Benchmark for Ag2HgS2 (P21/c)

Density: calculated: r2SCAN+rVV10 6.95 g/cm³; r2SCAN 6.66 g/cm³ | experiment: 7.85 g/cm³ (imiterite); 7.846 g/cm³ (imiterite, calculated from cell, X-ray)
Volume: calculated: r2SCAN+rVV10 22.96 Å³/atom; r2SCAN 23.94 Å³/atom | experiment: 20.34 Å³/atom (diffraction)